compound	space group	system	theory	remark	result	measured
In2O2Te	I4/mmm	-	revTPSS	-	computed band gap E_g 0.00 eV	-
Al2AsSb	R3m	+6.75% shear strain between [1-100] and [0001]	DFT (PBE)	-	lowest Γ-point phonon frequency excluding acoustic modes (imaginary reported as negative) 58.14 cm^-1	-
yttrium scandium gallium nitride (YScGaN3)	P3m1	-	GW (G₀W₀@PBE)	-	computed minimum vertical band gap 2.591 eV	-
tetragonal HfH2	-	-	DFT (r2SCAN)	-	θ_D from elastic constants 244.8 K	-
potassium strontium vanadium oxide (KSr2V3O10)	P4/mmm	-	DFT (r2SCAN)	-	magnetic moment per atom 0.00 μB per atom	-
calcium telluride (CaTe)	P6_3/mmc	-	DFT (PBE)	-	computed band gap E_g 1.99 eV	CaTe (Fm-3m): optical gap 4.1 eV
ordered W0.75Mo0.25O3	P4/mmm	-	DFT (LDA)	doubtful: it includes the strain energy of another functional's geometry	E_f -2.37 eV per atom	-
iron scandium oxide (FeScO3)	R32	on the lattice of FeGaO3	AM05	-	largest on-site spin moment 3.484 μ_B	unstrained FeScO3 (R3c): ordered moment 3.71 μB (for Fe, roughly, at 5 K)
Ga4Se3S	P3m1	-3% biaxial strain in the (0001) plane	r²SCAN+rVV10	-	m_h* (harmonic average over directions) 0.401 m_e	-
ordered SnS0.25Se0.75	Pmm2	-	DFT (LDA)	-	computed minimum vertical band gap 0.281 eV	SnS0.25Se0.75 (alloy, Pnma): band gap 0.94 eV (300 K)
ordered Mg0.5Cd0.5Cl2	-	2D form, -1% uniaxial strain in its plane, at right angles to a shortest lattice vector	HSE06@PBE	-	computed band gap E_g 5.80 eV	-
PbSi2C2Sn	P3m1	-	DFT (PBEsol)	-	E_f 0.46 eV per atom	-
SiO2	C2221	-	MACE-MPA-0 (machine-learned potential)	-	atomic volume 15.8 Å³/atom	volume 15.08 Å³/atom (diffraction)
Co6PdNi	Pm	-	DFT (PBEsol)	-	magnetic moment per atom 1.36 μB per atom	-
Sc2BiAlO6	R3	-	DFT (r2SCAN)	-	m_e* 0.78 m_e	-
ordered GaTe0.25Se0.5S0.25	-	2D form	hybrid DFT (HSE06)	doubtful	valence band maximum below the vacuum level 6.01 eV	-